Formula & Space group & System & Theory & Remark & Result & observed \\
\hline
Bi4Sb2Te2S7 & - & two-dimensional structure & DFT (PBEsol) & - & calculated band gap 0.93 eV & - \\
In5P3As2 & R3m, rhombohedral & - & PET-MAD-S 1.6+D3(BJ) (machine-learned potential) & - & volume 26.4 Å³ per atom & - \\
SnSi3CGe3 & Cm & - & PET-MAD-S 1.6 (machine-learned potential) & without LO-TO splitting & top optical phonon 733 cm⁻¹ & - \\
Lu2Si4TaNbO16 & P-4m2, tetragonal & - & DFT (PBE) & - & density 6.279 g/cm³; mean distance to the nearest neighbour 1.720 Å; lattice constant a 6.634 Å; lattice constant c 5.962 Å; mean distance from Nb to its 8 nearest neighbours 2.141 Å; mean distance from Ta to its 8 nearest neighbours 2.136 Å & - \\
SnSiO4 & Cmmm & (010) surface, 9.8 Å film & PBE0@PBE & - & calculated band gap 3.62 eV & - \\
(0001)-oriented Co2Ni surface & P-3m1, trigonal & 12.0 Å film & vdW-DF2 & - & calculated band gap 0.00 eV & - \\
Ti5CoIn2N2 & I4/mmm, tetragonal & substitutional Zr on the Ti site (Zr_Ti) (site 2 of 2), 20% Zr & HSE06 hybrid DFT & not the ground state & net spin moment of the cell 3.658 μB; largest spin moment on one atom 1.557 μB & - \\
(100)-oriented monoclinic GaAlO3 surface & - & 11.8 Å film & DFT-LDA & - & ionization potential 7.59 eV & - \\
SrMg2Sb2 & P-3m1, trigonal & substitutional Al on the Mg site (Al_Mg), 1 in 12 & DFT (PBEsol) & doubtful & net spin moment of the cell 0.241 μB; largest spin moment on one atom 0.005 μB & - \\
(100)-oriented SnGe3 surface & Pmn21, orthorhombic & 4.2 Å film, hydrogen-capped & DFT-LDA & - & electron affinity 2.96 eV & - \\
(010)-oriented ZrTiC2 surface & Pmmn, orthorhombic & 4.5 Å film & DFT (PBEsol) & doubtful & density of states within about 0.2 eV of the Fermi level 0.151 states/eV per atom & - \\
(10-10)-oriented MoCrC2 surface & P-3m1, trigonal & 4.9 Å film & rev-vdW-DF2 & doubtful & calculated band gap 0.00 eV & - \\
alpha-PtO2 & P-3m1, trigonal & two-dimensional structure, 3 layers & r2SCAN meta-GGA & - & electron affinity 5.50 eV & - \\
CdSb & Pbca & (010) surface, 8.3 Å film & r2SCAN meta-GGA & - & electron affinity 3.72 eV & - \\
rosiaite (PbSb2O6) & - & substitutional Sn on the Sb site (Sn_Sb), 1 in 12 & DFT (PBEsol) & - & calculated widest gap near the Fermi level 1.881 eV; calculated gap between filled and empty levels 0.000 eV & undoped PbSb2O6 (P-31m): band gap = 3.54 eV (powder, UV-vis diffuse reflectance) \\
RbMg2AsSe & I-4m2, tetragonal & neutral As vacancy (V_As), under -1% of biaxial strain in the (001) plane (on the ordered crystal's own axes), 25-atom cell & DFT (PBE) & doubtful & net spin moment of the cell 0.000 μB; largest spin moment on one atom 0.000 μB & - \\